Simulation summary

[DFT-LDA] 1T-VTe2 [P-3m1], 2D form, layer count 1: density of states within about 0.2 eV of the Fermi energy = 0.682 states/eV per atom, spin polarisation in the vicinity of the Fermi level = -20.75 %, largest on-site spin moment = 0.762 μB
[DFT (PBEsol)] tetragonal NaMnP [P4/nmm]: density of states within about 0.4 eV of the Fermi energy = 0.585 states/eV per atom, spin polarisation in the vicinity of the Fermi level = -29.42 %, largest on-site spin moment = 1.321 μB [measured: ordered moment 3.63 μB (for Mn, at 15 K, by neutron diffraction)]
[DFT (PBEsol)] monoclinic HfTiV2Si8 [Cm]: density of states within about 0.4 eV of the Fermi energy = 0.514 states/eV per atom
[DFT (PBEsol)] Heusler AuAgZn2: a-axis lattice constant = 6.241 Å [measured: a = 6.296 Å (L2_1 Cu2MnAl type, slow cooled to room temperature)]